Calculated properties

Calculations on Li4Mg2ZnCdAs4 (I-42m) with DFT-PBEsol yield a B_0 of 52 GPa.
With DFT-PBEsol, we obtain for Mn₃Mo (Immm) (-0.8% biaxial strain in the (001) plane) a largest Mo–ligand distance in the first coordination shell of 3.030 angstrom and a lattice strain perpendicular to the (001) planes of 0.819 %.
With DFT (LDA), we obtain for MgO₃Ti (Cmcm) (on the lattice of MgGeO3) a computed lowest direct bandgap of 1.983 eV. When unstrained MgO3Ti (R-3) is measured, the band gap is 3.7 eV (298 K).
With evGW@r2SCAN, we obtain for Cu₃KSe₂ (P-3m1) (on the lattice of RbCu3Se2) a computed lowest direct bandgap of 2.376 eV.
With DFT-HSE06, we obtain for PtTe₅ (P2/m) (+3.38% shear strain between [010] and [100]) (remark: without LO-TO splitting) a highest-frequency Γ mode without LO–TO splitting of 174 cm-1.
With DFT-PBEsol, we obtain for Ba2ZnGa (P4/mmm) a Debye temperature (elastic) of 192.7 K.
With DFT-r2SCAN, we obtain for Ba₆O₈Zr (Fm-3m) a heat of formation of -3.04 eV atom⁻¹.
Calculations on CaHfIr₂Nb (I-4m2) (on the lattice of CaTiNbIr2) with DFT-HSE06 yield an electronic density of states near the Fermi level (within about 0.2 eV) of 0.468 states/eV per atom.
With PET-OMat-S (machine-learned potential), we obtain for FeMn₂Sn (F-43m) (remark: without LO-TO splitting) a highest-frequency Γ mode without LO–TO splitting of 251 cm-1.
With DFT-r2SCAN, we obtain for Ba2Pd2SiGe5 (Amm2) (+1.2% shear strain between [010] and [100]) a lowest ω_opt(Γ) (< 0 if imaginary) of 80.36 cm-1.
With PET-OMAD-S (machine-learned potential), we obtain for zinc blende SeZn (F-43m) a B_0 of 62 GPa. As measured, it has a bulk modulus of 62.4 GPa.
With PBEsol+D3(BJ), we obtain for Cu2In (C2/c) (+1.2% biaxial strain in the (010) plane) a computed electronic band gap of 0.00 eV.
Calculations on hexagonal diamond Si (P6₃/mmc) (+3% shear strain between [1-100] and [0001]) with r2SCANh yield a computed electronic band gap of 0.99 eV. Experimentally, unstrained Si (4-layer polytype, P63/mmc) has a band gap of 1.2 eV (optical transmission).
With SevenNet-l3i5 (machine-learned potential), we obtain for Ge₂LaPt₂Sc (P-3m1) a heat of formation of -1.09 eV atom⁻¹.
Calculations on ReSn₄ (I4/mmm) with PET-OMat-S (machine-learned potential) yield a G_VRH of 27.25 GPa, a VRH Young's modulus of 72.62 GPa, a highest Γ-point phonon frequency of the simulation cell of 178.3 cm-1, a ν_VRH of 0.333, a longitudinal sound speed in the polycrystalline material of 3.565 km/s and an aggregate shear-wave velocity V_S of 1.786 km/s.
With vdW-DF2, we obtain for IrRu (Pm-3m) (remark: doubtful; without LO-TO splitting) a highest-frequency Γ mode without LO–TO splitting of 112 cm-1.
Calculations on Al3N2P (Imm2) (-0.8% biaxial strain in the (001) plane) with DFT-r2SCAN yield a cell parameter a of 3.296 angstrom, a b of 9.998 angstrom, a c-axis length of 4.723 angstrom, a ρ of 2.985 g/cm³, a mean distance to the closest neighbouring atom of 1.969 angstrom and a shortest Al–X distance (X in the first shell) of 1.906 angstrom.
Calculations on Al₃Cu₄Mo (P4/mmm) with SevenNet-0 (machine-learned potential) (remark: without LO-TO splitting) yield a highest-frequency Γ mode without LO–TO splitting of 323 cm-1.
Calculations on MgLaCuZn (F-43m) with rev-vdW-DF2 yield a computed electronic band gap of 0.00 eV.
With DFT-PBEsol, we obtain for In2AsN (P4/mmm) (remark: doubtful: the cell and its end members may not have kept one structure) a mixing energy relative to InN and InAs in the Fm-3m structure of 434.8 meV atom⁻¹.
With GFN1-xTB (tight binding), we obtain for GeSi₂Sn₂ (R3m) (-2.4% uniaxial strain along [0001]) an atomic volume of 26.3 Å³/atom.
With PET-OMat-S (machine-learned potential), we obtain for Al₃Rh (P6₃/mmc) an atomic volume of 15.6 Å³/atom.
Calculations on Ag₂Br₃Cl (Pm) with rev-vdW-DF2 yield an electronic density of states near the Fermi level (within about 0.2 eV) of 0.698 states/eV per atom.
With SevenNet-l3i5 (machine-learned potential), we obtain for AuSbAs (P3m1) an atomic volume of 23.0 Å³/atom.